Simulation summary

With r2SCANh, we obtain for La3SbN2 [#59] a computed VBM–CBM gap of 0.47 eV.
Calculations on Li2ZnNb4O12 [P1] with DD-r2SCANH with spin-orbit coupling yield a computed VBM–CBM gap of 5.32 eV.
Calculations on the lanthanum iron oxide La2FeO6 [#2] with r²SCAN yield a computed VBM–CBM gap of 1.62 eV.
Calculations on the Sc-Fe-Al compound Sc4FeAl3 [#229] with r²SCAN yield a computed VBM–CBM gap of 0.00 eV.
Calculations on (CH3NH3)2CdBr4 [#64] with HSE06+D3 yield a computed VBM–CBM gap of 3.92 eV.
Calculations on ilmenite-type MnZnO3 with HSE06 yield a computed VBM–CBM gap of 3.35 eV.
Calculations on tetraindium triselenide [#58] with HSE06 yield a computed VBM–CBM gap of 0.69 eV. Measurements on it find a band gap of 0.62 eV (optical measurement).
Calculations on the Sr-Ru compound SrRu2 [#227] with r²SCAN yield a computed VBM–CBM gap of 0.00 eV.
With HSE06, we obtain for CaHf(AsO4)2 [C2/m] a computed VBM–CBM gap of 5.44 eV.
Calculations on CdMgGe2As4 [#82] with HSE06 yield a computed VBM–CBM gap of 1.04 eV.
Calculations on the sodium gallium germanide Na5GaGe2 [#11] with r²SCAN yield a computed VBM–CBM gap of 0.43 eV.
Calculations on tetraindium tritelluride [#58] with G0W0 with spin-orbit coupling yield a computed VBM–CBM gap of 0.55 eV. Experimentally, it has a band gap of 0.48 eV.
With HSE06, we obtain for TlSbO3 [#148] a computed VBM–CBM gap of 3.27 eV.
Calculations on CuAs2O6 [#12] with HSE06 yield a computed VBM–CBM gap of 3.65 eV.
Calculations on ordered In0.5Al0.5P [#115] with DD-r2SCANH with spin-orbit coupling yield a computed VBM–CBM gap of 2.41 eV. As measured, In0.5Al0.5P (alloy, F-43m) has a smallest direct gap of 2.69 eV (film, 5 K).
Calculations on In2Te2Se [#9] with HSE06 yield a computed VBM–CBM gap of 1.69 eV.
With r²SCAN, we obtain for CuTbOS [#129] (remark: 4f levels left out) a computed VBM–CBM gap of 1.95 eV.
Calculations on Mg3Te2Se [R-3m] with HSE06 yield a computed VBM–CBM gap of 1.85 eV.
Calculations on the calcium mercury selenide CaHg2Se3 [#44] with HSE06 yield a computed VBM–CBM gap of 1.24 eV.
Calculations on HoPO4 [I41/amd] with HSE06 (remark: 4f levels left out) yield a computed VBM–CBM gap of 8.12 eV.
With G0W0 with spin-orbit coupling, we obtain for AlZnAsSe [#160] a computed VBM–CBM gap of 2.66 eV.
Calculations on the barium tin oxide Ba3Sn2O7 [#139] with r2SCAN+rVV10 yield a computed VBM–CBM gap of 2.70 eV.
With r²SCAN, we obtain for potassium dicyanamide [#14] a computed VBM–CBM gap of 4.18 eV.
Calculations on In2AlN3 [P63mc] with an optimally tuned hybrid with spin-orbit coupling yield a computed VBM–CBM gap of 1.60 eV.
Calculations on Lu2GeI2 [#166] with HSE06 yield a computed VBM–CBM gap of 0.62 eV.
With HSEsol, we obtain for ordered Mg0.5Cd0.5Se [#115] a computed VBM–CBM gap of 2.40 eV.
Calculations on aluminum sulfide [#141] with HSE06 yield a computed VBM–CBM gap of 2.60 eV. When Al2S3 (P61) is measured, the band gap is 4.1 eV.
Calculations on Sc5CS4 [I4/m] with r²SCAN yield a computed VBM–CBM gap of 0.00 eV.
Calculations on the indium tin oxide In2SnO5 [#63] with r2SCANh yield a computed VBM–CBM gap of 2.85 eV.
Calculations on cinnabar CdTe [P3221] with HSE06+D3 yield a computed VBM–CBM gap of 1.07 eV. Experiment gives CdTe (F-43m) a band gap of 1.5 eV (single crystal, 300 K, photoacoustic absorption edge).
Calculations on the silver tungsten selenide Ag2WSe4 [#121] with an optimally tuned hybrid with spin-orbit coupling yield a computed VBM–CBM gap of 1.88 eV.
Calculations on Ge(SeO3)2 [P21/c] with r2SCANh yield a computed VBM–CBM gap of 5.75 eV. In the lab, it shows a band gap of 5.27 eV (powder, optical diffuse reflectance).